DFT results

According to GGA-PBE, O3W (P-42_1m) has an atomic volume of 14.3 A^3/atom. In the lab, O3W (P21/c) shows a volume of 13.24 Å³/atom (diffraction).

According to MACE-MPA-0 (machine-learned potential), ordered Zn0.25Hg0.75Te (Cm) has a K0 of 35 GPa.

At the GGA-PBEsol level, AlBIn2N4 (Cm) shows an avg. NN distance at the In site (4 neighbors) of 2.124 angstrom.

At the MACE-MPA-0 (machine-learned potential) level, O4SiZr (C2/m) shows an E_f of -3.09 eV/atom. When O4SiZr (I41/amd) is measured, the formation enthalpy is -2034 kJ/mol.

At the r²SCAN level, ordered Mg0.5Zn0.5Se (P3m1) shows an E_f of -1.14 eV/atom.

According to GGA-PBE, Ru5Ga3 (Cmmm) has an atomic volume of 14.1 A^3/atom.

At the GGA-PBE level, AlIn2N3 (P3m1) shows an elastic Debye temperature θD of 452.6 K.

At the r²SCAN level, ordered Mg0.5Zn0.5HfO3 (R3) (remark: doubtful) shows a hole effective mass (harmonic mean over directions) of 2.218 mₑ.